Calculated properties

## tetragonal IrNi$_{4}$ (I4/mmm)
r2SCAN results
volume: 11 Å³/atom

## orthorhombic Sc$_{3}$As$_{2}$ (Pnma)
r2SCAN results
volume: 21 Å³/atom
experimental value: volume 20.49 Å³/atom (diffraction)

## cubic MoNb (Pm$\bar{3}$m)
r2SCAN results
volume: 17 Å³/atom

## Sc2Ni6B (Fm-3m)
r2SCAN results
volume: 12 Å³/atom

## rhombohedral Pb$_{4}$Pd$_{3}$Y$_{4}$ (R3)
r2SCAN results
volume: 26 Å³/atom

## CsTaP2O8 (No. 147)
r2SCAN+rVV10 results
volume: 16 Å³/atom

## monoclinic Ga$_{2}$Mn$_{3}$O$_{8}$ (C2/m)
r2SCAN results
volume: 11 Å³/atom

## hexagonal Ga$_{3}$Ti$_{2}$Hf$_{3}$ (P6$_{3}$/mcm)
r2SCAN results
volume: 18 Å³/atom